SnPbZrNbO6 (Imm2, orthorhombic), -1.5% uniaxial strain along [100] by DFT-r2SCAN -> lattice parameter a 5.704 angstrom, unit-cell edge length b 5.887 angstrom, c 8.404 angstrom, D_calc 7.132 g/cm3, mean nearest-neighbour (NN) spacing 2.079 angstrom, smallest first-neighbour distance of tin 2.378 angstrom
LaZn (Pm-3m, cubic) by DFT-r2SCAN -> DOS near EF (about ±0.2 eV) 0.985 states/eV per atom, mean Fermi speed 4.037 10⁵ m/s
Fe3Mn2Ni7 (Pmmm, orthorhombic) by MACE-MPA-0 (machine-learned potential) -> bulk modulus B0 175 GPa
PtCu2 (P-3m1, trigonal) by DFT-PBE -> computed VBM–CBM gap 0.00 eV
HfTi4CN4 (Imm2, orthorhombic) by SCAN -> DOS near EF (about ±0.2 eV) 0.350 states/eV per atom
LaCoS3 (R3m, rhombohedral), at 4.5 GPa by DFT-PBE -> mean atomic volume 17.6 A^3/atom
MnPdNi2 (R3m, rhombohedral) by MACE-MPA-0 (machine-learned potential) (remark: not the ground state) -> mean atomic volume 12.9 A^3/atom
GaBP2 (P3m1, trigonal) by DFT-PBE -> computed VBM–CBM gap 0.38 eV
Fe2CoAl (P4/mmm, tetragonal) by DFT-PBEsol -> lattice parameter a 2.701 angstrom, D_calc 7.241 g/cm3, mean nearest-neighbour (NN) spacing 2.437 angstrom
CoAgCu3 (Imm2, orthorhombic), -0.5% uniaxial strain along [010] by MACE-MPA-0 (machine-learned potential) -> E_strain 0.048 meV/atom, tension-positive uniaxial stress -0.223 GPa
tetragonal barium titanium oxide (P4mm, tetragonal), on the lattice of PbTiO3 by DFT-PBEsol -> arithmetic mean of the Voigt and Reuss shear moduli 80.88 GPa, Young's modulus (Voigt–Reuss–Hill average) 200.5 GPa, elastic constant C11 344.3 GPa, elastic constant C12 145.8 GPa, elastic constant C13 101.2 GPa; vs experiment: unstrained BaTiO3 (P4mm): Young's modulus 110 GPa, C11 222 GPa; unstrained BaTiO3 (tetragonal, P4mm): shear modulus 67 GPa (polycrystal, 293 K, isotropic average from single-crystal data), C12 128 GPa (single crystal, constant electric field), C13 114 GPa (single crystal, 298 K, constant electric field)
BiSb3S6 (R3m, rhombohedral) by PBE+D3(BJ) (remark: doubtful: the gap is so narrow that the bands may be inverted) -> electron band mass 0.19 m₀
Sn2STe (P4/mmm, tetragonal) by MACE-MPA-0 (machine-learned potential) (remark: without LO-TO splitting) -> ω_max(Γ) 110 1/cm
CrMnSi2 (Pmn2_1, orthorhombic), on the lattice of TiMnSi2 by DFT-r2SCAN -> magnetic moment 1.06 μ_B/atom
rhombohedral perovskite potassium niobium oxide, -2% uniaxial strain along [0001] by DFT-PBE -> static dielectric constant 33.0; vs experiment: unstrained KNbO3 (perovskite, Amm2): static permittivity 700 (298 K)
VHf2S6, sheet by DFT-PBE -> magnetic moment 0.11 μ_B/atom
Pt2CuAl (I-4m2) by DFT-PBEsol -> bulk modulus B0 214 GPa
magnesium sulphide (P6_3mc, hexagonal), at 3 GPa by DFT-PBEsol -> volume change -4.564 %
ThDy (Pm-3m) by DFT-PBEsol (remark: not the ground state) -> heat of formation 0.10 eV atom⁻¹
CdMg4S5 (R3m, rhombohedral) by PET-OMAD-S (machine-learned potential) -> arithmetic mean of the Voigt and Reuss shear moduli 16.61 GPa, Young's modulus (Voigt–Reuss–Hill average) 45.42 GPa, elastic constant C11 81.25 GPa, elastic constant C12 49.55 GPa, elastic constant C13 41.80 GPa, elastic constant C33 83.26 GPa
AlB3N2P2 (R3m) by MACE-MPA-0 (machine-learned potential) -> elastic constant C44 82.80 GPa
Ba4BiAsSb2O12 (I4/mmm, tetragonal) by PET-MAD-S 1.6 (machine-learned potential) -> mean atomic volume 14.9 A^3/atom
CsCl-type AlIr by DFT-PBE -> D_calc 13.26 g/cm3, mean nearest-neighbour (NN) spacing 2.612 angstrom, lattice parameter a 3.017 angstrom, avg. NN distance at the Ir site (8 neighbors) 2.612 angstrom; vs experiment: density 13.709 g/cm³ (X-ray), a = 2.983 Å (CsCl type)
In3AlSb4 (Pm, monoclinic), -2% uniaxial strain along [100] by DFT-PBE -> lattice parameter a 7.820 angstrom, unit-cell edge length b 4.643 angstrom, c 15.22 angstrom, D_calc 5.160 g/cm3, mean nearest-neighbour (NN) spacing 2.784 angstrom, smallest first-neighbour distance of aluminum 2.694 angstrom
In2AlGaO6 (Cm, monoclinic), +0.75% biaxial strain in the (001) plane by PBE0@PBE -> computed lowest direct bandgap 4.508 eV
CuAu-ordered InGaSb2 (P-4m2) by PET-OMAD-S+D3(BJ) (machine-learned potential) -> mean atomic volume 30.3 A^3/atom
TaSiCSn (Pmm2, orthorhombic), -0.5% uniaxial strain along [001] by PET-MAD-S 1.6 (machine-learned potential) -> mean atomic volume 16.8 A^3/atom
Hf2Ti2MoN5 (R3m, rhombohedral) by SevenNet-0 (machine-learned potential) -> mean atomic volume 10.5 A^3/atom
SnZnO2 (P4mm) by DFT-PBE (remark: doubtful) -> electron band mass 0.32 m₀
PbMgSSe (R3m, rhombohedral) by SevenNet-l3i5 (machine-learned potential) -> heat of formation -0.89 eV atom⁻¹
SiSn (Cm), -1.5% biaxial strain in the (001) plane by DFT-r2SCAN -> DOS near EF (about ±0.2 eV) 0.037 states/eV per atom, E_strain 4.879 meV/atom, average in-plane stress (tensile positive) -1.952 GPa
Na2Li2OSe (R-3m, rhombohedral) by DFT-PBE (remark: doubtful; without LO-TO splitting) -> ω_max(Γ) 424 1/cm